First-principles data

the TlF(201) surface (space group #57) (outermost layer Tl, subsurface F, from the bulk band edges) was studied in r2SCAN+rVV10, where its ionization energy equals 5.95 eV.
the skutterudite IrAs3(110) surface (outermost layer As, subsurface 2 As, from the bulk band edges) was studied in r2SCAN meta-GGA, where its ionization energy equals 4.47 eV.
As measured, Sb2Se3 (orthorhombic, Pbnm setting, Pnma) has an ionisation energy of 5.13 eV ((100) face, XPS valence band edge and secondary electron cut-off). Within HSE06 hybrid DFT, the (01-111) surface of rhombohedral Sb2Se3 (space group R-3m) (ending in Se (out of SbSe) over Sb (out of SbSe) and Se, from the bulk band edges) is found to have an ionization energy of 4.74 eV.
the SrYBS4(010) surface (space group #11) (outermost layer S, subsurface SrYBS2, from the bulk band edges) was studied in HSE06 hybrid DFT, where its ionization energy equals 6.21 eV.
Within r2SCAN meta-GGA, the Zn2SnSiAs4(001) surface (space group #82) (outermost layer half a layer of As, subsurface ZnSi, from the bulk band edges) is found to have an ionization energy of 5.40 eV.
the HgBeS2(101) surface (space group #122) (outermost layer half a layer of S, subsurface Hg, from the bulk band edges) was studied in r2SCAN meta-GGA, where its ionization energy equals 6.59 eV.
Within r2SCAN meta-GGA, the Ba4AgAuO6(110) surface (space group #63) (outermost layer Ag, subsurface O and 2 Ba, from the bulk band edges) is found to have an ionization energy of 3.54 eV.
Within r2SCAN+U, the LaV(PO4)2(101) surface (space group #5) (outermost layer 4 O, subsurface P, from the bulk band edges) is found to have an ionization energy of 5.74 eV.
The (11-20) surface of CaCo2F6 (space group P-31m) (ending in 2 F over F, from the bulk band edges) was studied in HSE06 hybrid DFT, where its ionization energy equals 7.59 eV.
The (010) surface of γ-SeO2 (space group Pmc21) (ending in O over SeO (out of SeO3), 2 O (out of SeO3), Se, O, Se, 2 O and SeO, from the bulk band edges) was studied in r2SCAN+rVV10, where its ionization energy equals 8.69 eV.
Within r2SCAN meta-GGA, the (100) surface of RbAu (space group Pm-3m) (ending in half a plane of Rb over Au, from the bulk band edges) (remark: The ionisation energy lies outside the usual range, so it may be wrong) is found to have an ionization energy of 1.61 eV.
Within HSE06 hybrid DFT, the CdSnP2 chalcopyrite(103) surface (outermost layer half a layer of P, subsurface Sn, P and Cd, from the bulk band edges) is found to have an ionization energy of 5.25 eV.
Within HSE06 hybrid DFT, the (110) surface of Cu2InGaTe2Se2 (space group C2) (ending in Cu over Se, from the bulk band edges) is found to have an ionization energy of 5.29 eV.
Within HSE06 hybrid DFT, the orthorhombic ZnAs(010) surface (outermost layer Zn, subsurface As, from the bulk band edges) is found to have an ionization energy of 4.87 eV.
the Sr2SnO4(110) surface (space group #138) (outermost layer Sr2SnO4, subsurface O, from the bulk band edges) was studied in r2SCAN meta-GGA, where its ionization energy equals 4.95 eV.
Experiment gives BaO (Fm-3m) an ionisation energy of 5 eV (photoemission threshold). the rock salt BaO(210) surface (outermost layer half a layer of BaO, subsurface BaO, from the bulk band edges) was studied in r2SCAN meta-GGA, where its ionization energy equals 3.11 eV.
Within HSE06 hybrid DFT, the CsSmZnTe3(011) surface (space group #63) (outermost layer Zn, subsurface 2 Te, from the bulk band edges) (remark: 4f levels left out) is found to have an ionization energy of 5.20 eV.
As measured, CdS (P63mc) has an ionisation energy of 7.21 eV. The (01-12) surface of CdS (space group R3m) (ending in half a plane of S over Cd and Cd, from the bulk band edges) was studied in HSE06 hybrid DFT, where its ionization energy equals 6.97 eV.
Within r2SCAN meta-GGA, the (001) surface of BeCdGe2As4 (space group I-4) (ending in half a plane of As over BeGe, from the bulk band edges) is found to have an ionization energy of 5.28 eV.
Within HSE06 hybrid DFT, the CsH3P2O6(110) surface (space group #2) (outermost layer H, subsurface O, from the bulk band edges) is found to have an ionization energy of 6.79 eV.
Within HSE06 hybrid DFT, the Cu4NiSi2S7(-111) surface (space group #1) (outermost layer Si, subsurface S, from the bulk band edges) is found to have an ionization energy of 4.82 eV.
Within r2SCAN meta-GGA, the Ge3(PO4)F3(11-20) surface (space group #146) (outermost layer GeF, subsurface O, from the bulk band edges) is found to have an ionization energy of 7.50 eV.
the Ca3Ga2O6(101) surface (space group #139) (outermost layer GaO, subsurface O, from the bulk band edges) was studied in HSE06 hybrid DFT, where its ionization energy equals 5.79 eV.
Within r2SCAN+rVV10, the (001) surface of Cs2HgO2 (space group I4/mmm) (ending in Cs over O, from the bulk band edges) is found to have an ionization energy of 2.78 eV.
Within HSE06 hybrid DFT, the Al2WO6(11-20) surface (space group #162) (outermost layer 3 O, subsurface Al2W, from the bulk band edges) is found to have an ionization energy of 8.78 eV.
The (100) surface of GaAl3Sb4 (space group P-43m) (ending in half a plane of Al over 2 Sb, from the bulk band edges) was studied in r2SCAN+rVV10, where its ionization energy equals 4.60 eV.
Within HSE06 hybrid DFT, the Sr3AlHO4(101) surface (space group #140) (outermost layer half a layer of HO2, subsurface Sr, O, SrAl, O, Sr, HO2 and Sr, from the bulk band edges) is found to have an ionization energy of 5.89 eV.
Within r2SCAN+U, the (10-11) surface of NiF3 (space group R-3) (ending in F over F and Ni, from the bulk band edges) (remark: The electron affinity lies outside the usual range, so it may be wrong) is found to have an ionization energy of 10.85 eV.
Within HSE06 hybrid DFT, the paraelectric Sn2P2S6(011) surface (outermost layer SnS, subsurface 2 S, from the bulk band edges) is found to have an ionization energy of 6.24 eV.
Within r2SCAN meta-GGA, the Sr2CuGaO3S(100) surface (space group #129) (outermost layer Sr2CuGaO3S, subsurface Sr2CuGaO3S, from the bulk band edges) is found to have an ionization energy of 3.44 eV.
the FeV2Se4(20-1) surface (space group #8) (outermost layer Se, subsurface Se and Fe, from the bulk band edges) was studied in r2SCAN meta-GGA, where its ionization energy equals 5.55 eV.
the CaAgF3(100) surface (space group #62) (outermost layer 2 F, subsurface AgF, from the bulk band edges) was studied in r2SCAN meta-GGA, where its ionization energy equals 6.26 eV.